First-principles data

According to PBEsol, YGaAl3N5 (Imm2, no. 44) (in the InGaAl3N5 lattice) has a lowest optical phonon at the zone centre (negative if imaginary) of 80.20 cm⁻¹, a mean electronic relative permittivity of 5.641 and a long-wavelength refractive index (mean over directions) of 2.375.
According to HSE06, VF4 (P21/c) has a largest spin moment on one atom of 0.831 μB.
At the LDA level, SnPbSi (Imm2) shows a density of states within about 0.2 eV of the Fermi level of 0.126 states/eV per atom, a shear modulus (Hill average) of 26.87 GPa, a Young's modulus (Hill average) of 68.54 GPa, a Poisson's ratio (Hill average) of 0.276, a longitudinal speed of sound in a polycrystal of 3.590 km/s and a transverse speed of sound in a polycrystal of 1.998 km/s.
According to LDA, Au3Cu2In (P-6m2, no. 187) has a volume of 15.7 Å³ per atom.
According to revPBE0, MgY2F8 (C2/m, no. 12) (+1.5% [010] uniaxial strain) has a calculated smallest direct gap of 10.48 eV.
According to r²SCAN, CaAg2S2 (P-3m1) has a bulk modulus of 66 GPa.
According to LC-ωPBE, LaIn4AgS8 (R3m, no. 160) has a calculated band gap of 5.94 eV.
At the vdW-DF-C09 level, I2Br (C2, no. 5) (+2% [010] uniaxial strain) shows a lowest optical phonon at the zone centre (negative if imaginary) of 34.58 cm⁻¹.
At the r²SCAN level, ZrVNb2N4 (P3m1, no. 156) shows a resistivity from phonons at 300 K (in the basal plane) of 28.89 μΩ cm, a resistivity from phonons at 300 K (along c) of 225.8 μΩ cm, an electron-phonon coupling constant λ of 0.263 and an electrons' mean free path at 300 K of 7.838 nm.
According to LDA, SrAg (Pm-3m) has a calculated band gap of 0.00 eV.
At the PBEsol level, TiCu2 (P6/mmm) shows a formation energy of -0.13 eV per atom.
At the PBEsol level, zinc selenogallate (P-42m, no. 111) (remark: without LO-TO splitting) shows a highest zone-center phonon of 276 cm⁻¹. Measurements on ZnGa2Se4 (alloy, I-42m) find a highest zone-centre phonon of 260.4 cm⁻¹ (room-temperature Raman).